First-principles data

[r²SCAN+rVV10] F6Hg2InNb in P3: formation energy = -2.4 eV/atom
[r2SCAN meta-GGA] KVMoO6 in Cc: formation energy = -2.3 eV/atom
[r2SCAN meta-GGA] ordered GeI0.5Cl1.5 in Cm: calculated least direct gap = 1.09 eV
[r²SCAN+rVV10] HfHgS3 in C2/m: density = 6.73 g/cm³, energy above competing phases = 135 meV/atom, cohesive energy = 4.38 eV/atom
[r2SCAN meta-GGA] GaLi in P4/mmm: volume = 15 Å³/atom; vs experimental value: GaLi (Fd-3m): volume = 14.54 Å³/atom (diffraction)
[r2SCAN meta-GGA] LaSn2 in Cmmm: density = 7.00 g/cm³, states at Fermi level = 0.46 per eV per atom
[r2SCAN meta-GGA] BCaPt in P-6m2: share of sunlight that a flat surface absorbs = 39 %, plasmonic quality −ε1/ε2 at 633 nm = 0.17, reflectance at 633 nm = 46 %, transmittance of daylight through a film 10 nm thick = 36 %, contrast of the reflectance between polarisations at 633 nm = 36 points, ratio of the second-greatest to the greatest of the three principal plasma energies = 1
[G0W0 from r²SCAN] CsMoO6Ta in Ima2: calculated band gap by G0W0 to which the spectrum is moved = 4.38 eV, calculated band gap by G0W0 = 4.38 eV
[r2SCAN meta-GGA] GaO2Rb in I-42d: volume = 16 Å³/atom
[r²SCAN+rVV10] BeO4SiSr in I-4: density = 3.61 g/cm³, energy above competing phases = 10 meV/atom, cohesive energy = 6.37 eV/atom
[PBEsol, Reuss's bound at 300 K] LuFeB4 in Cmmm: Reuss bulk modulus at 300 K by PBEsol = 227.6 GPa
[Boltzmann equation in r²SCAN+rVV10] uranyl metaborate (UB2O6) in C2, temperature: 300: mean lattice thermal conductivity at 300 K by the Boltzmann equation in r2SCAN = 4.72 W/(m K)
[r²SCAN+rVV10] potassium pentafluorotellurate (KTeF5) in Cm: net magnetic moment = 0.0 μB/atom
[r2SCAN meta-GGA] CaH8Os in P422: density = 4.44 g/cm³, energy above competing phases = 159 meV/atom, cohesive energy = 3.05 eV/atom
[r²SCAN+rVV10] Br6Hg3Te2Zr in P21/c, gap: HSE06, wavelength: 589, thickness: 500: calculated Kane energy of the transition across the least direct gap = 0.01 eV
[r²SCAN+rVV10] sodium tetrahydrogallate (NaGaH4) in Cmcm: volume = 13 Å³/atom; vs experimental value: volume = 13.32 Å³/atom (diffraction)
[HSE06 hybrid DFT] calcium iodide (CaI2) in Pnnm: calculated least direct gap = 4.54 eV
[r2SCAN meta-GGA] CaPt2Si2 in I4/mmm: width of the hyperbolic range of photon energy = 0.00 eV, lightness L* = 80, least plasma energy over polarisations = 4.92 eV
[r2SCAN meta-GGA] YReC2 in P63/mmc: volume = 12 Å³/atom
[r²SCAN+rVV10] LaH4 in I4/mmm: volume = 9 Å³/atom
[r²SCAN+rVV10] BiCaK in P4/nmm: net magnetic moment = 0.0 μB/atom
[HSE06 hybrid DFT] TlScO2 in R-3m: net magnetic moment = 0.0 μB/atom
[r²SCAN+rVV10, averaged at 300 K] Al2C2Sr in P-3m1: mean hole mass = 0.81 mₑ
[r2SCAN meta-GGA] B2ReU in Pnma: volume = 13 Å³/atom